Computed values

crystal, symmetry, system, functional, remark, result, measured
ZnCoSc, "Imma, No. 74", "+2% biaxial strain in the (100) plane, other dimensions held", r2SCAN, -, "DOS within ~0.2 eV of EF 0.647 states/eV per atom; E_strain 9.788 meV/atom; average in-plane normal stress (+ tensile, − compressive) 5.455 GPa", -
CuPdLa2Si4, "Amm2, No. 38", -, LDA, -, DOS within ~0.2 eV of EF 0.319 states/eV per atom, -
Ga2Ru3B2, "Cmmm, No. 65", -, TM, -, DOS within ~0.2 eV of EF 0.463 states/eV per atom, -
L12 FeNi3, -, -, LDA, -, DOS within ~0.2 eV of EF 0.777 states/eV per atom; average electron speed at the Fermi level 3.073 10⁵ m/s; spin polarization near the Fermi level -59.69 %; max. atomic spin moment ms 2.757 μ_B, "ordered moment = 2.75 μB (for Fe, neutron diffraction)"
NiPd3Ti2Ge3, "Amm2, No. 38", +3% biaxial strain in the (001) plane, LAK, -, DOS within ~0.2 eV of EF 0.874 states/eV per atom, -
Mn5V4, "I4/mmm, No. 139", -, OFR2, -, DOS within ~0.2 eV of EF 0.913 states/eV per atom, -
MgCo2Zn3Si2, P3m1, on the lattice of MgRh2Zn3Si2, r2SCAN, -, DOS within ~0.2 eV of EF 0.347 states/eV per atom, -
Ti3Ni4, I4/mmm, on the lattice of Ti3Pd4, HSE06, -, DOS within ~0.2 eV of EF 0.460 states/eV per atom, -
Ag9Li, Pmmm, -, MGGAC, "doubtful: the k-mesh, or the interpolation on it, may be too coarse", DOS within ~0.2 eV of EF 0.267 states/eV per atom, -
Ga4La5, "C2/m, No. 12", -, MGGAC, -, DOS within ~0.2 eV of EF 0.705 states/eV per atom, -
Ir2Ta, "Fd-3m, No. 227", on the lattice of TaCo2, r2SCAN, -, DOS within ~0.2 eV of EF 0.830 states/eV per atom; GH 288.8 GPa; Young's modulus E in the Hill approximation 768.8 GPa; elastic stiffness coefficient c11 1049 GPa; elastic stiffness coefficient c12 614.1 GPa; elastic stiffness coefficient c44 349.0 GPa, -
MoRu3, Pmm2, +2% uniaxial strain along [010], PBEsol, -, "DOS within ~0.2 eV of EF 0.919 states/eV per atom; average electron speed at the Fermi level 4.604 10⁵ m/s; E_strain 8.995 meV/atom; uniaxial stress (+ tensile, − compressive) 10.26 GPa", -
MgAu2Zn6, C2/m, -, MS-B86bl, -, DOS within ~0.2 eV of EF 0.268 states/eV per atom, -
WTa3B3, "R3m, No. 160", on the lattice of Ta3WC3, TASK, -, DOS within ~0.2 eV of EF 0.337 states/eV per atom, -
SnIn2Cu4Ca, "R-3m, No. 166", -, PBEsol, -, DOS within ~0.2 eV of EF 0.395 states/eV per atom, -
B2 GaRu, -, -0.75% biaxial strain in the (001) plane, GW (G0W0@PBEsol), -, DOS within ~0.2 eV of EF 0.843 states/eV per atom; average electron speed at the Fermi level 5.256 10⁵ m/s, -
Cd4Te3S, Pm-3m, -, PBEsol, -, DOS within ~0.2 eV of EF 0.445 states/eV per atom, -
FeReGe, "P63/mmc, No. 194", -, WC, -, DOS within ~0.2 eV of EF 1.250 states/eV per atom; spin polarization near the Fermi level -9.55 %; max. atomic spin moment ms 1.501 μ_B, -
ZnAuY4, "P4/mmm, No. 123", -, HSE06, -, DOS within ~0.2 eV of EF 0.737 states/eV per atom, -
Y3Si2C2, "I4/mmm, No. 139", -, PBEsol+SOC, -, DOS within ~0.2 eV of EF 0.584 states/eV per atom, -
NbZrN, "P4/nmm, No. 129", -, PBEsol, -, DOS within ~0.2 eV of EF 0.450 states/eV per atom; GH 101.9 GPa; Young's modulus E in the Hill approximation 264.1 GPa; elastic stiffness coefficient c11 315.7 GPa; elastic stiffness coefficient c12 176.0 GPa; elastic stiffness coefficient c13 138.8 GPa, -
Al4Co2RhRu, "I4/mmm, No. 139", -, SCAN+rVV10, -, DOS within ~0.2 eV of EF 0.237 states/eV per atom, -
CdPbSe2, "P4/mmm, No. 123", -, TASK, -, DOS within ~0.2 eV of EF 0.308 states/eV per atom, -
Cu5Ag2, "I4/mmm, No. 139", started as Immm, HSE06, -, DOS within ~0.2 eV of EF 0.234 states/eV per atom; energy per atom referenced to the I4/mmm structure 0.00 meV/atom, -
NiTa4, "I4/m, No. 87", -, r2SCAN, -, DOS within ~0.2 eV of EF 1.045 states/eV per atom, -
CdCu4Ti, "F-43m, No. 216", on the lattice of ZrCu4Cd, r2SCAN-L, -, DOS within ~0.2 eV of EF 0.441 states/eV per atom, -
NiAg2Ir, "I4/mmm, No. 139", -, OFR2, "doubtful: the average over energy may be far from the value at the Fermi level itself, and can even change the other way", DOS within ~0.2 eV of EF 1.528 states/eV per atom, -
Ti2PdAuGa4, Amm2, on the lattice of Sc2PdAuGa4, r2SCAN, -, DOS within ~0.2 eV of EF 0.635 states/eV per atom, -
Ge4Si3C, R3m, -1.5% biaxial strain in the (11-20) plane, r2SCAN, -, "DOS within ~0.2 eV of EF 0.052 states/eV per atom; E_strain 5.872 meV/atom; average in-plane normal stress (+ tensile, − compressive) -3.321 GPa", -
PbMnSc, "P4/nmm, No. 129", -, PBEsol, -, DOS within ~0.2 eV of EF 0.743 states/eV per atom; spin polarization near the Fermi level 7.61 %; max. atomic spin moment ms 2.459 μ_B; μ_orb of the most magnetic element 0.025 μ_B; GH 35.62 GPa; Young's modulus E in the Hill approximation 93.75 GPa, -
Sn3Se4Te2, "P3m1, No. 156", -, optB88-vdW, -, DOS within ~0.2 eV of EF 0.492 states/eV per atom, -
WPd2Ag, P4/mmm, at 16 GPa, WC, -, DOS within ~0.2 eV of EF 0.928 states/eV per atom; average electron speed at the Fermi level 3.755 10⁵ m/s, -